First-principles data

Pb6S3SeTe2 (space group C2/m), under uniaxial strain of +0.8% in the [100] direction by DFT-PBE -> E_strain 0.278 meV per atom, uniaxial stress σ (positive in tension) 0.371 GPa
BaB2ZrO6 (space group R-3), (0001) in-plane biaxial strain of -3% by DFT-PBEsol (remark: doubtful) -> me* 1.19 m_e
Pb2ZrTiO6 (space group P4mm) by DFT-PBE (remark: without LO-TO splitting) -> highest phonon wavenumber at q = 0 (without LO–TO splitting) 794 cm⁻¹
BaSrHf2O6 (space group I4/mmm) by MACE-MPA-0 (machine-learned potential) -> mean atomic volume 14.5 Å³ per atom
Al4Ga3As7 (space group R3m), under +1.5% shear between [1-100] and [0001] by DFT-PBE -> me* 0.06 m_e
VGe3 (space group Pm-3n), +0.75% uniaxial strain along [111] by DFT-PBEsol -> electronic density of states near the Fermi level (within about 0.2 eV) 0.551 states/eV per atom, largest on-site spin moment 1.303 μ_B, E_strain -0.065 meV per atom, uniaxial stress σ (positive in tension) -0.087 GPa
TiReS3Se (space group P3m1), (0001) in-plane biaxial strain of -1% by PBE+D3(BJ) -> mean atomic volume 17.9 Å³ per atom
HfZrSn2O8 (space group I-4) by DFT-r2SCAN -> calculated Eg^dir 3.822 eV
Pt2NiAg2Cu7 (space group Pmmm), (001) in-plane biaxial strain of -2.4% by DFT-PBEsol -> mean atomic volume 12.6 Å³ per atom
B2NAs (space group Pm), +4.5% shear strain between [001] and [010] by GFN1-xTB (tight binding) -> electronic density of states near the Fermi level (within about 0.4 eV) 0.181 states/eV per atom, E_strain 7.868 meV per atom, shear stress component 5.640 GPa
AgPb4Se4S4 (space group R3m) by PET-OMAD-S (machine-learned potential) -> single-crystal elastic constant C44 7.63 GPa
cubic silver(I) oxide, under uniaxial strain of -0.8% in the [110] direction by DFT-PBE (remark: without LO-TO splitting) -> highest phonon wavenumber at q = 0 (without LO–TO splitting) 516 cm⁻¹; vs experimental value: unstrained Ag2O (Pn-3m): highest zone-centre phonon 540 cm⁻¹ (powder, 300 K, far-infrared absorption)
hcp cobalt (space group P63/mmc), under uniaxial strain of +2% in the [0001] direction by DFT-PBEsol -> electronic density of states near the Fermi level (within about 0.2 eV) 0.884 states/eV per atom, ⟨vF⟩ 3.706 10⁵ m/s, spin polarisation in the vicinity of the Fermi level -64.49 %, largest on-site spin moment 1.592 μ_B, E_strain 4.947 meV per atom, uniaxial stress σ (positive in tension) 7.655 GPa; vs experimental value: unstrained Co (P63/mmc): ordered moment 1.71 μB (powder, for Co)
RbScRu2O6 (space group I-42m) by optB86b-vdW -> electronic density of states near the Fermi level (within about 0.2 eV) 0.597 states/eV per atom
TiHf2NbO8 (space group P2), uniaxial [010] strain of +1.5%, laterally clamped by DFT-PBEsol -> magnetic moment 0.06 Bohr magnetons per atom
MgZnF4 (space group Cmmm) by DFT (LDA) -> formation energy -3.06 eV per atom
CdS (cadmium sulphide) (space group P63/mmc) by GW (G₀W₀@PBE) -> calculated Eg^dir 1.435 eV; vs experimental value: CdS (wurtzite, P63mc): band gap 2.53 eV (300 K)
Zn4ZrBi2As2 (space group P4/mmm) by DFT-PBEsol -> mass density 7.573 g/cm^3, mean NN distance 2.670 Å, unit cell dimension a 3.901 Å, unit cell dimension c 13.26 Å, ⟨dNN⟩ (Bi site, 4-fold coordination) 2.744 Å
Li3LaPBi (space group P3m1) by SevenNet-0 (machine-learned potential) -> shear modulus (VRH average) 21.28 GPa, E_VRH 55.55 GPa, single-crystal elastic constant C11 84.31 GPa, single-crystal elastic constant C12 27.42 GPa, single-crystal elastic constant C13 31.89 GPa, single-crystal elastic constant C33 77.45 GPa
Mg4Sb2Se (space group P4/mmm) by PET-OMat-S (machine-learned potential) -> formation energy -0.32 eV per atom
FeCoNiSi6 (space group Imm2) by DFT-PBEsol -> formation energy -0.52 eV per atom
Sc3NbN4 (space group Pm-3m) by DFT-PBEsol -> formation energy -1.93 eV per atom
Pb3Zn2SeTe4 (space group C2/m) by PET-MAD-S 1.6 (machine-learned potential) -> shear modulus (VRH average) 15.08 GPa, E_VRH 37.78 GPa, VRH Poisson's ratio 0.253, vL (polycrystal) 2.575 km s⁻¹, aggregate shear-wave velocity VS 1.480 km s⁻¹, θD from elastic constants 153.6 K
NiReS4 (space group P2/m) by PET-OMat-S (machine-learned potential) (remark: doubtful: it relaxed to a cell whose proportions differ from the given one's by over 8%) -> formation energy -0.24 eV per atom
YScO3 (space group P2/m), -1% biaxial strain in the (001) plane by DFT-PBE -> unit cell dimension a 5.744 Å, lattice constant b 3.551 Å, unit cell dimension c 6.135 Å, mass density 4.827 g/cm^3, mean NN distance 2.151 Å, minimum first-shell coordination distance d_min of O 2.028 Å; vs experimental value: unstrained YScO3 (perovskite, Pnma): density 4.931 g/cm³ (from unit-cell volume)
LiYCu4 (space group F-43m), -2.25% uniaxial strain along [110], other dimensions held by MACE-MPA-0 (machine-learned potential) -> E_strain 3.054 meV per atom, uniaxial stress σ (positive in tension) -2.857 GPa
MnRhNiGe (space group F-43m), in the unit cell of MnRhNiSn by DFT-PBE -> electronic density of states near the Fermi level (within about 0.2 eV) 0.919 states/eV per atom, ⟨vF⟩ 3.252 10⁵ m/s, spin polarisation in the vicinity of the Fermi level -35.32 %, largest on-site spin moment 3.624 μ_B
ScGaB2N4 (space group Amm2), under uniaxial strain of +1% in the [010] direction by HSE03 -> calculated Eg^dir 2.922 eV
AlCu (space group Pmmn) by RPBE -> electronic density of states near the Fermi level (within about 0.2 eV) 0.247 states/eV per atom
AlN (space group Fm-3m) by DFT (LDA) -> calculated Eg^dir 6.135 eV; vs experimental value: AlN (F-43m): smallest direct gap 5.93 eV (film, spectroscopic ellipsometry)
GaAlAsSb (space group R3m) by DFT-PBE -> mean atomic volume 26.7 Å³ per atom
Cd3Br4Cl2 (space group P-1), (100) in-plane biaxial strain of -1.2% by DFT (LDA) -> mean atomic volume 26.0 Å³ per atom